[HSE] BaLa₂ZnS₅ (space group I4/mcm): volume per atom = 24.3 Å³/atom [experiment: volume 24.20 Å³/atom (diffraction)]
[r²SCAN] Ta₄Fe₄Si₇ (space group I4/mmm): photon-energy span of the hyperbolic band = 0.00 eV, chroma in the L*a*b* color space = 5, L* colour parameter = 75.8, CIELAB red–green component = 2, yellowness (b*) = 5, minimum ħω_p over polarizations = 2.14 eV
[r²SCAN] Mg₅ZnN₄ (space group Pmmn): r2SCAN electronic dielectric constant = 5.29
[r²SCAN] NbCuSi (space group P4/nmm): compression modulus = 195 GPa
[strained cells' stresses (r2SCAN)] K₂CuTaSe₄ (space group Fddd): AMSET input longitudinal modulus = 32 GPa
[r²SCAN] CrMoO4 (space group Cmmm): max. atomic moment = 2.33 Bohr magnetons, J_s = 0.00 T, energy advantage of parallel spin alignment over the best alternative arrangement = -32 meV per magnetic atom
[HSE] Al₈GeO₁₄ (space group Pmc2₁): calculated E_g = 3.87 eV
[HSE] AgPS (space group Pnma): calculated lowest direct bandgap = 1.07 eV
[r²SCAN] Sc3AlN (space group Pm-3m): electrical resistivity of a square nanowire 8 nm wide at 300 K (r2SCAN, with any SOC correction) = 55.0 μΩ cm, Drude relaxation time at 300 K (r2SCAN, with any spin-orbit correction) = 22.6 fs, phonon-limited electrical resistivity at 77 K from the Ziman formula = 1.73 μΩ cm, plasma frequency (r2SCAN, with any SOC correction) = 3.10 eV, relative increase in electron-phonon resistivity with temperature at 300 K in r²SCAN (spin-orbit correction included, if any) = 0.418 % per K, resistivity anisotropy ρ_max/ρ_min (r2SCAN, with any spin-orbit correction) = 1.00
[r2SCAN+rVV10] LaDyO₃ (lanthanum dysprosium oxide) (space group Pnma): formation energy from the elements = -3.84 eV/atom
[r2SCAN+rVV10] NdMg5Sb4 (space group P-3m1) (remark: 4f levels left out): calculated E_g = 0.00 eV
[r2SCAN+rVV10] Cs₂CaSe₂ (space group Ibam): κ_ph,a (300 K, r2SCAN BTE) = 0.53 W/mK, BTE-calculated b-direction phonon thermal conductivity κ_ph at 300 K in r2SCAN = 0.36 W/mK, c-axis phonon thermal conductivity κ_ph at T = 300 K (Boltzmann transport equation, r²SCAN meta-GGA) = 0.83 W/mK, MFP below which phonons contribute 50% of κ_lat at 300 K (r²SCAN, BTE) = 4.0 nm, lattice contribution to the thermal conductivity at 300 K (directional average, single isotope per element, r2SCAN + BTE) = 0.58 W/mK, r2SCAN BTE 4ph share of heat-carrying phonon scattering at T = 300 K = 17.0 %
[HSE] Ba₂HfTiO₆ (space group P4mm): calculated E_g = 4.05 eV [experiment: BaHf0.5Ti0.5O3 (alloy, amorphous): optical gap 4.6 eV (film, spectroscopic ellipsometry)]
[r²SCAN] SrCo₂In₉(0001) surface (space group P6/mmm), NSP calculation: E_surf = 0.80 J m⁻²
[r²SCAN] EuY₂O₄ (space group Fd-3m): elastic shear modulus = 46 GPa, modulus of elasticity = 123 GPa
[r2SCAN, from the optical spectrum] omega-hafnium: intraband plasma energy ħω_p = 3.59 eV
[r2SCAN, with a core hole] Sr₂CaSbO₆ (space group P2₁/c), element: O: mean E_B(O 1s) with the core hole included = 526.65 eV, range of O 1s core-level binding energies across sites = 0.07 eV
[r²SCAN] Tb₂MgSe₄ (space group Fd-3m) (remark: 4f levels left out): calculated E_g = 1.72 eV
[r2SCAN+rVV10] Zn₂TeSe (space group R3m): largest eigenvalue of κ_lat (r2SCAN, phonon BTE, T = 300 K) = 12.24 W/mK
[HSE] AlTi₂O₅ (space group C2/m): volume per atom = 10.8 Å³/atom
[r2SCAN+rVV10] Rb₂Te₃ (space group Pnma): κ_ph,a (300 K, r2SCAN BTE) = 0.51 W/mK, BTE-calculated b-direction phonon thermal conductivity κ_ph at 300 K in r2SCAN = 0.51 W/mK, c-axis phonon thermal conductivity κ_ph at T = 300 K (Boltzmann transport equation, r²SCAN meta-GGA) = 0.39 W/mK, MFP below which phonons contribute 50% of κ_lat at 300 K (r²SCAN, BTE) = 8.7 nm, lattice contribution to the thermal conductivity at 300 K (directional average, single isotope per element, r2SCAN + BTE) = 0.47 W/mK, r2SCAN BTE 4ph share of heat-carrying phonon scattering at T = 300 K = 11.8 %
[DD-r2SCANH with spin-orbit coupling] BaSi6N8 (space group Imm2): calculated E_g = 5.39 eV
[Meep, on r2SCAN] Bi₃OSe₃ (space group P6₃/m): contrast of the reticle's dense line/space pattern = 95.7 %, mask-induced best-focus difference between two pitches = 15.6 nm
[r²SCAN] LiGaGe-type lithium zinc antimonide: largest eigenvalue of κ_lat (r2SCAN, phonon BTE, T = 300 K) = 2.37 W/mK
[r²SCAN] Sc3SeS2 (space group P63/mmc), (10-12) surface: E_surf = 0.91 J m⁻²
[Boltzmann equation in the hybrid HSE06, with Ga's mass set to 27] AgZn2GaS4 (space group I-42m), temperature: 300, mass of: Ga, mass: 27.0: off-diagonal share of the phonon thermal conductivity at 300 K in an HSE06 BTE calculation with the mass of one atomic species changed = 1.74 %, four-phonon scattering fraction for heat-carrying phonons at 300 K (BTE, HSE06, one element's mass changed) = 20.8 %, 50% heat accumulation mean free path Λ_50 at 300 K from the Boltzmann transport equation (HSE06, mass substitution on one element) = 159.8 nm, HSE06 phonon BTE thermal conductivity in the a direction at 300 K with a modified mass for one atomic species = 5.58 W/mK, BTE-calculated LTC along the b axis at 300 K using the HSE06 hybrid functional with one element assigned a different mass = 5.58 W/mK, lattice thermal conductivity along the c axis at 300 K (BTE, HSE06) with the atomic mass of one element altered = 4.63 W/mK
[r2SCAN+rVV10] Th₃Ge₂ (space group P4/mbm): magnetic moment per atom = 0.00 Bohr magnetons per atom
[r²SCAN] D022 VNi₃(111) surface (space group I4/mmm), NSP calculation: workfunction = 4.61 eV
[G0W0@r2SCAN] Hg3AsF6 (space group P-31m): reduction in band dispersion at E_F by G₀W₀ corrections to r²SCAN = -13 %, r2SCAN+G0W0 occupied QP bandwidth = 9.77 eV
[r²SCAN] RbAuTe (space group P6₃/mmc) (remark: only rough, in a semimetal): second-highest principal plasma energy divided by the highest = 1
[HSE] antifluorite Li2Se (space group Fm-3m): calculated lowest direct bandgap = 4.39 eV
[r2SCAN+U] Nd₂NiMnO₆ (space group P2₁/c) (remark: 4f moments left out): max. atomic moment = 2.73 Bohr magnetons, J_s = 0.51 T, energy advantage of parallel spin alignment over the best alternative arrangement = 26 meV per magnetic atom